DFT results

At the DFT (PBE) level, KAgBr2 (P4/mmm) shows a volume of 27.4 Å³/atom.
According to PET-OMAD-S (machine-learned potential), Ca2CdH6 (I4/mmm) has a volume of 10.8 Å³/atom.
At the DFT (PBE) level, ordered In0.875Al0.125N (Pm) (-1% biaxial strain in the (001) plane) shows a volume of 15.1 Å³/atom.
According to rigid-ion Morse (force field), layered alpha-lithium aluminium oxide (-0.75% biaxial strain in the (0001) plane) has a volume of 7.9 Å³/atom. In experiments on unstrained LiAlO2 (P41212), the volume is 10.43 Å³/atom (345 K, diffraction).
According to PET-OMat-S (machine-learned potential), Ni3Fe2Mn (P2/m) has a volume of 11.4 Å³/atom.
According to DFT (PBE), SnGeO2Te2 (Cmmm) has a volume of 21.6 Å³/atom.
At the r2SCAN meta-GGA level, RuZrSr2O6 (I4/m) (+2.4% biaxial strain in the (001) plane) shows a volume of 13.5 Å³/atom.
At the PET-OMat-S (machine-learned potential) level, GaTlCo4Fe2 (R-3m) shows a volume of 12.8 Å³/atom.
At the PET-MAD-S 1.6 (machine-learned potential) level, TlWK2F6 (Fm-3m) shows a volume of 19.8 Å³/atom.
At the rigid-ion Morse (force field) level, ordered Zr0.5Ti0.5O2 (P-4m2) (at 5 GPa) shows a volume of 10.8 Å³/atom.
According to DFT-LDA, PtSSe (P-6m2) has a volume of 18.2 Å³/atom.
At the SevenNet-0 (machine-learned potential) level, ordered Rb0.5Li0.5NbO3 (R32) shows a volume of 13.0 Å³/atom.
According to PBE+D3(BJ), ordered Hf0.5Zr0.5I2Cl2 (P2) has a volume of 34.3 Å³/atom.
At the PET-OMat-S (machine-learned potential) level, HgMnBa2S4 (P4/mmm) shows a volume of 30.5 Å³/atom.
According to DFT (PBEsol), SbFeSe3 (R3) (+1.6% uniaxial strain along [11-20]) has a volume of 22.2 Å³/atom.
According to DFT (PBEsol), titanium monoaluminide (TiAl) (P4/nmm) has a volume of 16.1 Å³/atom.
According to rev-vdW-DF2, orthorhombic argentic fluoride (+2% biaxial strain in the (001) plane) has a volume of 14.3 Å³/atom. Measurements on unstrained AgF2 (Pbca) find a volume of 13.59 Å³/atom (diffraction).
According to PET-OMAD-S (machine-learned potential), ordered YIn1.5Ga0.5N3 (Pmm2) (at 4 GPa) has a volume of 12.5 Å³/atom.
At the RPBE level, Al4La (I4/mmm) shows a volume of 21.6 Å³/atom.
According to DFT (PBE), RbAgAu6S4 (Cm) (+1% uniaxial strain along [010]) has a volume of 28.1 Å³/atom.
At the vdW-DF-cx level, Ni2InSn (Fm-3m) shows a volume of 15.3 Å³/atom.
At the DFT (PBE) level, GaSc3Y3N7 (R3m) shows a volume of 12.6 Å³/atom.
According to DFT-LDA, nickel monoantimonide (NiSb) (Fm-3m) has a volume of 17.1 Å³/atom. Measurements on NiSb (P63/mmc) find a volume of 17.28 Å³/atom (diffraction).
According to DFT-LDA, LiTa2O5 (Cmcm) has a volume of 13.4 Å³/atom.